Simulation summary

| Compound | Symmetry | Functional | Volume per atom [A^3/atom] | experimental value |
|---|---|---|---|---|
| monoclinic Ge1 Sb31 Si16 Zn16 | C2, No. 5 | HSEsol | 27 | - |
| orthorhombic In4 Li1 Sr1 | Immm, No. 71 | r2SCAN+rVV10 | 27 | - |
| orthorhombic Na2 O3 Si1 | Cmc2_1, No. 36 | DFT-HSE06 | 13 | volume = 12.58 Å³/atom (diffraction) |
| pseudobrookite Fe2TiO5 | - | r2SCAN+U+rVV10 | 11 | volume = 11.32 Å³/atom (diffraction) |
| tetragonal Au2 Ba1 S2 | I4_1/amd, No. 141 | r2SCAN+rVV10 | 26 | volume = 26.10 Å³/atom (293 K, diffraction) |
| Lu7Nb8VC16 | P-1 | DFT-r2SCAN | 12 | - |
| orthorhombic Cd7 Co1 Cu16 S16 Sn8 Te16 | Fmm2, No. 42 | r2SCAN+rVV10 | 25 | - |
| rhombohedral Bi1 In1 Se3 | R3m, No. 160 | rev-vdW-DF2 | 27 | - |
| Ca2Si5N8 | Cc | DFT-HSE06 | 12 | - |
| monoclinic Ag2 Cd1 Ge1 S3 Se1 | Cm, No. 8 | DFT-r2SCAN | 24 | - |
| orthorhombic Bi2 Cs2 Pb1 | Ibam, No. 72 | r2SCAN+rVV10 | 50 | - |
| Sr8Cr7O28(SeO4) | P1 | DFT-r2SCAN | 14 | - |